DFT results

A neutral O vacancy (next to 2 Li) in LiBiO2 (Pmm2) (under +4.5% of biaxial strain in the (100) plane (on the ordered crystal's own axes), 32-atom cell, from the pure elements) was studied in PBE+D3(BJ), where its formation energy equals 4.0 eV.

Within MACE-MPA-0 (machine-learned potential), lanthanum yttriate (LaYO3) (P3m1) is found to have a formation energy of -3.6 eV per atom.

Within HSE06+D3(BJ), β-mercuric sulfide (F-43m) is found to have a theoretical widest gap near the Fermi level of 0.528 eV and a theoretical gap between filled and empty levels of 0.528 eV. In the lab, HgS (F-43m) shows an optical gap of 0.54 eV (film, absorption edge from transmission and reflection).

A neutral Si monovacancy (VSi) (site 1 of 4) in GeSi2N4 (Pm) (28-site supercell) was studied in RPBE, where its net spin moment of the cell equals 4 μB and its largest spin moment on one atom equals 0.782 μB.

A sheet of SnGeBi4Te8 (C2/m) (2 layers) was studied in HSE06@PBE, where its ionization potential equals 5.0 eV.

Within rev-vdW-DF2, Fe substituting for Mo (next to 6 Te) in Mo2SeTe3 (P3m1) (under -2.25% of biaxial strain in the (0001) plane, 1 in 8) is found to have a largest spin moment on one atom of 1.809 μB.

Li3GdAg4 (Im-3m) was studied in PBEsol, where its formation energy equals -0.1 eV per atom.

Within PBEsol, a (11-20) film of ScB2 (about 8 Å thick, with Mg for the outermost Sc) is found to have a work function of 4.4 eV.